Calculated properties

| formula | symmetry | case | theory | remark | largest local spin magnetic moment μ_spin [Bohr magnetons] | experiment |
|---|---|---|---|---|---|---|
| BaSi2 | Pnma | Mo substituting for Si (site 1 of 3), 1 in 16 | M06-SX | - | 1.535 | - |
| Gadox (GOS) | - | - | GAM | - | 6.746 | ordered moment = 6.78 μB (powder, for Gd, 1.8 K, magnetisation plateau above 12 T) |
| neptunium triiodide (NpI3) | Cmcm, #63 | atomically thin sheet, thickness 1 layer | rVV10+SOC | - | 3.711 | - |
| sodium copper trifluoride (NaCuF3) | Pnma, #62 | (001)-oriented surface, film thickness 10.7 Å | DFT-PBEsol | doubtful: two programs disagree under PBEsol | 0.698 | - |
| BaAgCrTe3 | P2_1/m, #11 | (010)-oriented surface, film thickness 8.5 Å | hybrid DFT (HSE06) | - | 3.509 | - |
| Sr3MnN3 | P63/m | (0001) surface, 10.4 Å film | hybrid DFT (HSE06) | - | 1.734 | - |
| VSnO2 | R-3m | - | HSE03 | - | 1.690 | - |
| TaTi2O6 | P4_2/mnm, #136 | (001)-oriented surface, film thickness 8.9 Å | hybrid DFT (HSE06) | - | 0.580 | - |
| copper(III) fluoride (CuF3) | C2/m, #12 | - | r2SCAN+D4 | - | 1.204 | - |
| MgSc3Fe2 | P4/mmm, #123 | (101)-oriented surface, film thickness 11.9 Å | DFT (LDA) | - | 2.342 | - |
| UNi5 | F-43m | Pd substituting for Ni (16-fold site), 1 in 20 | DFT (r2SCAN) | doubtful | 0.892 | - |
| MgOsO4 | - | (010)-oriented film, film thickness ca. 13 Å, Miller indices {110} in the underlying tetragonal lattice, Se substitution at the outermost O positions | TASK | doubtful: the result may have an error that comes from the set-up or the analysis | 1.416 | - |